DFT results

| compound | symmetry | case | expt. | method | remark | result |
|---|---|---|---|---|---|---|
| Ti5Nb4Ir | P4/mmm | on the lattice of Ti5Mo4Ir | - | HSE | - | density of states within about 0.2 eV of the Fermi energy 1.086 states/eV per atom |
| Ta2TiSi2C5 | P3m1 | - | - | HSE | - | computed energy gap 0.00 eV |
| Gd$_2$B$_3$C$_2$ | No. 65 | - | - | r²SCAN | - | density of states within about 0.2 eV of the Fermi energy 0.260 states/eV per atom; spin polarisation of the electronic states near the Fermi level 5.55 %; largest on-site spin moment 6.836 μ_B |
| Ge$_2$N$_2$O | No. 36 | - | volume = 13.68 Å³/atom (diffraction) | DFT-LDA | - | cell volume per atom 13.3 Å³/atom |
| Ga$_5$AlN$_3$As$_3$ | No. 8 | - | - | GGA-PBEsol | - | density of states within about 0.4 eV of the Fermi energy 0.063 states/eV per atom |
| ordered Ta$_{1.5}$Nb$_{0.5}$Ru | No. 6 | - | - | MACE-MPA-0 (machine-learned potential) | - | cell volume per atom 16.6 Å³/atom |
| Ga$_7$As$_6$Sb | No. 160 | +1% biaxial strain in the (0001) plane | - | HSE | - | computed energy gap 0.42 eV |
| Gd2S3-type yttrium sesquioxide | No. 62 | - | Y2O3 (Ia-3): band gap = 5.5 eV | GGA-PBEsol | - | computed energy gap 2.65 eV |
| Zn6SSeTe4 | P3m1, trigonal | - | - | GGA-PBEsol | - | computed energy gap 0.50 eV |
| NbW$_4$ | No. 87 | - | - | HSE | - | cell volume per atom 16.1 Å³/atom |
| carbon dioxide | No. 136 | at 2 GPa | CO2 (alpha-CO2 (cubic), Pa-3): highest zone-centre phonon = 2344 cm⁻¹ (film, 65 K, infrared transmission spectroscopy) | HSE06+D3 | without LO-TO splitting | top zone-centre optical mode 2436 1/cm |
| HfWSi$_2$C$_4$ | No. 156 | P3m1 order with 30% unlike pairs | - | PET-OMAD-S (machine-learned potential) | - | formation energy 0.13 eV atom⁻¹ |
| Ca$_4$GeTe$_2$S$_3$ | No. 5 | -2.4% uniaxial strain along [100], other dimensions held | - | HSE | - | computed lowest direct bandgap 2.597 eV; total energy per atom referenced to zero strain 4.916 meV/atom; stress along the uniaxial loading direction (positive for tension) -2.429 GPa |
| NaBrF$_2$ | No. 166 | -1.2% biaxial strain in the (0001) plane | - | HSE | - | computed energy gap 3.17 eV |
| Rb3SiTe3 | C2/m | on the lattice of K3SiTe3 | - | sX-LDA | - | computed energy gap 2.16 eV |
| Co$_3$Ga | No. 63 | spins ferromagnetic | - | GGA-PBEsol | - | net spin moment 0.84 μB per atom |
| MgCdSTe | Amm2 | - | - | HSE | doubtful: it includes the strain energy of another functional's geometry | formation energy -0.75 eV atom⁻¹ |
| CdHg$_3$STe$_3$ | No. 38 | -1% biaxial strain in the (001) plane | - | GGA-PBEsol | - | computed energy gap 0.00 eV |
| Chevrel-phase UMo$_6$S$_8$ | - | +2% biaxial strain in the (10-10) plane | - | GGA-PBEsol | doubtful: the result may have an error that comes from the set-up or the analysis | largest on-site spin moment 2.045 μ_B |
| chalcopyrite AgGaS2 | I-42d | +2% uniaxial strain along [100] | - | MACE-MPA-0+D3(BJ) (machine-learned potential) | - | total energy per atom referenced to zero strain 0.729 meV/atom; stress along the uniaxial loading direction (positive for tension) 0.560 GPa |
| lanthanum lutetium oxide | No. 156 | -0.75% uniaxial strain along [11-20] | - | GGA-PBEsol | - | unit-cell parameter a 3.761 Å; c 5.876 Å; volumetric mass density 8.412 g/cc; average nearest-neighbor distance 2.268 Å; shortest O–neighbor distance in the first coordination shell 2.144 Å; longest O–neighbour distance in the first coordination sphere 3.099 Å |
| LiHfCoGe | No. 216 | - | - | WC | - | lowest optical phonon frequency at Γ (imaginary shown as negative) 185.6 1/cm |
| Co$_2$Pd$_2$Fe | No. 107 | - | - | PET-OMat-S (machine-learned potential) | - | bulk modulus B$_0$ 169 GPa |
| C$_5$H$_3$I$_2$N | No. 42 | at 1 GPa | - | r2SCAN+D3(BJ) | - | effective mass of electrons 0.80 m₀ |
| CoPt3 | Cmmm | - | - | GGA-PBEsol | - | unit-cell parameter a 5.405 Å; b-axis lattice constant 7.662 Å; c 2.725 Å; volumetric mass density 18.96 g/cc; average nearest-neighbor distance 2.702 Å |
| Pt$_3$ZrO | No. 221 | - | - | rMS-RPBEl | - | formation energy 0.03 eV atom⁻¹ |
| ytterbium dodecaboride | No. 225 | - | - | GGA-PBEsol | without LO-TO splitting | top zone-centre optical mode 1056 1/cm |
| D022-type trinickel aluminide | - | - | - | r2SCAN+rVV10 | doubtful: the average over energy may be far from the value at the Fermi level itself, and can even change the other way | density of states within about 0.2 eV of the Fermi energy 1.282 states/eV per atom |
| HgZn2Te3 | Cm | Imm2 order | - | Stillinger-Weber (force field) | - | cell volume per atom 30.1 Å³/atom |
| Nb$_2$Pt$_2$GeSi | No. 26 | on the lattice of Nb2Ni2GeSi | - | r²SCAN | - | average nearest-neighbor distance 2.391 Å; mean Pt-site bond distance (CN = 4) 2.376 Å |
| MnCrB$_8$ | No. 10 | - | - | SCAN+rVV10 | - | net spin moment 0.08 μB per atom |
| CsMg$_2$Cu$_2$As$_3$ | No. 47 | - | - | OFR2 | - | computed energy gap 0.00 eV |